## Al2CO in No. 122, uniaxial strain ∥ [100]: -1%
PBEsol results
atomic volume: 11 A^3/atom

## Ag3Zn5 in No. 65
MACE-MPA-0 (machine-learned potential) results
remark: doubtful: it relaxed to a cell whose proportions differ from the given one's by over 8%
lowest Γ-point phonon frequency excluding acoustic modes (imaginary reported as negative): 47.53 cm⁻¹

## WRu2Ni in No. 123, at the lattice parameters of NbRu2Ni
PBEsol results
average DOS within approximately ±0.2 eV of the Fermi level: 0.639 states/eV per atom
mean magnitude of the group velocity on the Fermi surface: 4.295 10⁵ m/s
maximum site-projected spin moment: 0.000 μ_B

## Ba3V2O8 in No. 166, at 8 GPa
PBEsol results
static dielectric constant κ: 18
measured: Ba3V2O8 (R-3m) at ambient pressure: static permittivity = 15.6 (polycrystal, microwave dielectric measurement)

## VRh in P4/mmm
HSE12 results
lowest Γ-point phonon frequency excluding acoustic modes (imaginary reported as negative): 188.9 cm⁻¹

## BaAl2S2Se2 in No. 66
PBEsol results
remark: without LO-TO splitting
ω_max(Γ): 472 cm⁻¹

## CsNaMoCl6 in No. 149
LDA results
total magnetic moment per atom: 0.2 Bohr magnetons per atom

## Ca4MgS5 in Immm
SevenNet-l3i5+D3(BJ) (machine-learned potential) results
VRH shear modulus G: 38.00 GPa
VRH-averaged elastic modulus E: 95.28 GPa
Poisson's ratio (Hill): 0.254
longitudinal sound velocity v_l (polycrystalline): 6.556 km s⁻¹
transverse elastic wave velocity in the polycrystal: 3.767 km s⁻¹
Θ_D (elastic): 448.7 K

## PtZr2S3Se3 in No. 156
r2SCAN+D3(BJ) results
calculated smallest valence-to-conduction band gap at the same k-point: 1.202 eV

## Hf2CuNi in No. 38, at the lattice parameters of Hf2PtNi
r2SCAN+rVV10 results
average DOS within approximately ±0.2 eV of the Fermi level: 0.926 states/eV per atom
mean magnitude of the group velocity on the Fermi surface: 2.423 10⁵ m/s

## rutile-type ZrO2 in No. 136, under biaxial strain of +1% in the (001) plane
LDA results
calculated band gap: 3.5 eV
measured: unstrained ZrO2 (phase not stated): band gap = 5.6 eV

## Cd4SSe2Te in No. 160, at the lattice parameters of Hg4SSe2Te
r2SCANh results
calculated smallest valence-to-conduction band gap at the same k-point: 0.886 eV